KNbO3 (Pm): theory against experiment

Volume
- calculated, PET-OMAD-S (machine-learned potential): 12.88 Å³/atom
- calculated, DFT-PBEsol: 12.83 Å³/atom
- lab: 13.00 Å³/atom (diffraction)